DFT results

compound & space group & system & functional & remark & result & experimental value \\
\hline
FeAl & Pm-3m & +3% shear strain between [001] and [110] & PBEsol+DMFT & - & largest screened d-shell local moment in the paramagnetic phase 0.584 Bohr magnetons; maximum instantaneous local moment of a d shell 1.728 Bohr magnetons; quasiparticle mass renormalisation 1.737 & - \\
W$_2$Mo$_3$Ni & Pmmm, #47 & - & r²SCAN & - & volume per atom 15.2 Å³/atom & - \\
FeIr$_4$In$_3$ & P4/mmm, #123 & -1.2% (001) biaxial strain & GGA-PBEsol & - & net magnetization 0.50 Bohr magnetons per atom & - \\
Cr$_4$CoNiB$_4$ & Pmmm, #47 & +1% (100) biaxial strain & GGA-PBEsol & - & electronic DOS in a window of about ±0.2 eV centered on the Fermi energy 0.673 states/eV per atom; elastic strain energy 2.468 meV/atom; mean in-plane stress σ$_∥$ (positive = tensile) 4.527 GPa & - \\
TiNbCu8 & P4/m & - & MACE-MPA-0 (machine-learned potential) & without LO-TO splitting & highest Γ-point phonon frequency 232 cm⁻¹ & - \\
Ni3Sn-type Mn$_3$Sn & - & - & PBEsol+SOC & - & net magnetization 2.43 Bohr magnetons per atom & - \\
In$_2$BiSe & Fd-3m, #227 & - & PET-OMat-S (machine-learned potential) & - & volume per atom 28.9 Å³/atom & - \\
CdSe & I-43m, #217 & - & r²SCAN & - & median photon energy hν for optical transitions 5.162 eV & - \\
GdSb$_2$ & P4/nmm, #129 & - & GGA-PBEsol & - & formation energy per atom -0.74 eV/atom & - \\
NiCo6Ag & P4/mmm & - & r²SCAN & - & electronic DOS in a window of about ±0.2 eV centered on the Fermi energy 0.703 states/eV per atom; spin polarisation of the electronic states near the Fermi level -65.66 %; largest local spin magnetic moment μ$_{spin}$ 2.030 Bohr magnetons & - \\
SO$_2$ & Aea2, #41 & - & r2SCAN+D3(BJ) & - & cell parameter a 5.851 Å; c-axis length 5.989 Å; crystallographic density D$_x$ 2.101 g/cm3; nearest-neighbor distance averaged over all atoms 1.438 Å; shortest interatomic distance involving S 1.438 Å & a = 6.07, b = 5.94, c = 6.14 Å (143 K, diffraction, on the paper's own axes); SO2 (phase not stated): density = 1.928 g/cm³ (82 K) \\
Ti$_3$Co$_2$Cu$_2$Al & Pmm2, #25 & - & SCAN+rVV10 & - & net magnetization 0.22 Bohr magnetons per atom & - \\